At the PET-OMat-S (machine-learned potential) level, GaGdIr₃Y (space group R3m) (P = 8 GPa) (remark: without LO-TO splitting) shows a highest Γ-point phonon frequency of 293 cm-1.

At the rVV10 level, Cl₆HgPt (space group C2/m) (ε_[001] = +1.5%, uniaxial) (remark: without LO-TO splitting) shows a highest Γ-point phonon frequency of 308 cm-1.

At the HSE06 level, MgRh₅ (space group R32) (P = 3 GPa) (remark: without LO-TO splitting) shows a highest Γ-point phonon frequency of 340 cm-1.

According to HSE06, LaHg3Al (space group I4mm) (+1% biaxial strain in the (001) plane, other dimensions held) (remark: without LO-TO splitting) has a highest Γ-point phonon frequency of 289 cm-1.

At the HSE12s level, NY₃Zn (space group Pmmm) (remark: without LO-TO splitting) shows a highest Γ-point phonon frequency of 420 cm-1.

According to PBEsol, Pd₃Sc₂Y (space group P4/mmm) (remark: without LO-TO splitting) has a highest Γ-point phonon frequency of 257 cm-1.

At the HSE06 level, ordered In₀.₂₅Al₀.₇₅P₀.₅Sb₀.₅ (space group R3m) (ε_biax = +1.5% in the (0001) plane) (remark: without LO-TO splitting) shows a highest Γ-point phonon frequency of 434 cm-1.

At the r²SCAN level, ordered Hg₀.₇₅Zn₀.₂₅Se₀.₅Te₀.₅ (space group R3m) (remark: without LO-TO splitting) shows a highest Γ-point phonon frequency of 183 cm-1.

According to r²SCAN, ordered Sn₀.₅Ge₀.₅Se₂ (space group C2) (remark: without LO-TO splitting) has a highest Γ-point phonon frequency of 282 cm-1.

According to r2SCAN+D3(BJ), Zr2PtS6 (space group P-3m1) (+3% uniaxial strain along [1-100], other dimensions held) (remark: without LO-TO splitting) has a highest Γ-point phonon frequency of 352 cm-1.

At the PBEsol level, BaMgO₂ (space group P4/nmm) (P = 16 GPa) (remark: without LO-TO splitting) shows a highest Γ-point phonon frequency of 664 cm-1.

According to r²SCAN, OSe₄Zn₅ (space group I-4m2) (remark: without LO-TO splitting) has a highest Γ-point phonon frequency of 361 cm-1.

According to r2SCAN+D3(BJ), Pd₃S₅Se (space group P3m1) (remark: without LO-TO splitting) has a highest Γ-point phonon frequency of 328 cm-1.

Measurements on CdS (F-43m) find a highest zone-centre phonon of 246 cm⁻¹ (film, 4.1 nm, 100 K, in situ resonant Raman). At the Stillinger-Weber (force field) level, hexagonal CdS (ε_[1-100] = -0.75%, uniaxial) (remark: without LO-TO splitting) shows a highest Γ-point phonon frequency of 385 cm-1.

At the r²SCAN level, MnO₃Sr₂ (space group Immm) (remark: without LO-TO splitting) shows a highest Γ-point phonon frequency of 537 cm-1.

According to HSEsol, ω-Ti (+1.5% strain along the [0001] axis, no transverse cell relaxation) (remark: without LO-TO splitting) has a highest Γ-point phonon frequency of 249 cm-1.

According to r²SCAN, ordered Zn₀.₅Cd₀.₅SnPAs (space group C2) (+3% strain along the [001] axis, no transverse cell relaxation) (remark: without LO-TO splitting) has a highest Γ-point phonon frequency of 316 cm-1.

At the r²SCAN level, CoW₂ (space group Cmmm) (remark: without LO-TO splitting) shows a highest Γ-point phonon frequency of 240 cm-1.

According to PET-OMat-S (machine-learned potential), Au₂InSb₂Sn (space group P-4m2) (remark: without LO-TO splitting) has a highest Γ-point phonon frequency of 128 cm-1.

At the HSE06 level, Al₃NiRu₂ (space group Cmmm) (remark: without LO-TO splitting) shows a highest Γ-point phonon frequency of 409 cm-1.

At the PBEsol level, TeTi₅ (space group C2/m) (remark: without LO-TO splitting) shows a highest Γ-point phonon frequency of 267 cm-1.

According to MACE-MPA-0 (machine-learned potential), Ga₂LaMg (space group P4/mmm) (remark: without LO-TO splitting) has a highest Γ-point phonon frequency of 193 cm-1.

At the r²SCAN level, Ni₆TaV (space group Cmmm) (ε_[100] = +3%, uniaxial) (remark: without LO-TO splitting) shows a highest Γ-point phonon frequency of 281 cm-1.

At the PBEsol level, PdPt₃ (space group I4/mmm) (ε_biax = -1.5% in the (001) plane) (remark: without LO-TO splitting) shows a highest Γ-point phonon frequency of 209 cm-1.